Simulation summary

compound, space group, method, result, expt.
In2GeS, I-42d, HSE06, calculated direct band gap 0.61 eV, -
Li3AlH6, R-3, HSE06, calculated direct band gap 4.91 eV, -
PtSeS, P3m1, HSE06, calculated direct band gap 1.17 eV, -
GeS2F12, Pnnm, HSE06, calculated direct band gap 7.25 eV, -
Ag2SiS3, Cmc21, HSE06, calculated direct band gap 2.85 eV; calculated density 4.34 g/cm^3; E_compound − E_competing phases 9 meV atom⁻¹, "Ag2SiS3 (monoclinic, P21/c): density = 4.3988 g/cm³ (calculated from X-ray cell)"
NaNbS6, Cc, HSE06, calculated direct band gap 2.58 eV, -
pyrochlore lutetium stannate, -, r2SCANh, calculated direct band gap 4.38 eV; calculated density 8.56 g/cm^3; E_compound − E_competing phases -22 meV atom⁻¹, -
Cs2SiSe2S, C2/m, HSE06, calculated direct band gap 3.69 eV; calculated band gap with SOC 3.60 eV, -
SrAl2As2O7, R32, HSE06, calculated direct band gap 5.73 eV; calculated band gap with SOC 5.64 eV; calculated density 3.61 g/cm^3; E_compound − E_competing phases -9 meV atom⁻¹, -
scandium dioxide, C2/m, HSE06, calculated direct band gap 5.50 eV, -
Na2Ga2GeS6, Fdd2, r2SCAN, calculated direct band gap 3.25 eV, band gap = 3.1 eV
AgZn2GaSe4, Cm, HSE06, calculated direct band gap 0.95 eV, -
Sc2UO6, P-31m, HSE06, calculated direct band gap 3.39 eV, -
LiRuO3, R3c, r2SCAN, calculated direct band gap 0.76 eV, -
Mg2ZnTe3, Cc, HSE06, calculated direct band gap 2.87 eV, -
Rb3MnO3, P21/c, HSE06, calculated direct band gap 2.97 eV, -
Ra3Sc2O5I2, I4/mmm, HSE06+D3, calculated direct band gap 4.73 eV; calculated density 7.24 g/cm^3; E_compound − E_competing phases 33 meV atom⁻¹, -
RaNb2O3(PO4)2, R-3c, HSE06, calculated direct band gap 4.12 eV; calculated density 4.65 g/cm^3; E_compound − E_competing phases -9 meV atom⁻¹, -
CrVO4-type InPO4, Cmcm, HSE06, calculated direct band gap 4.76 eV; calculated band gap with SOC 4.48 eV; calculated density 4.73 g/cm^3; E_compound − E_competing phases -50 meV atom⁻¹, "band gap = 3.8 eV, density = 4.9 g/cm³ (orthorhombic, 298 K)"
half-Heusler LiAlSi, -, HSE06, calculated direct band gap 2.29 eV, -
lithium pyrosilicate, P-421m, HSE06, calculated direct band gap 6.94 eV, -
Na2Ge2S5, Cmcm, HSE06, calculated direct band gap 3.73 eV, -
AgInTeS, I212121, HSE06, calculated direct band gap 1.15 eV, -
iron diboride, Pnma, HSE06, calculated direct band gap 1.41 eV, -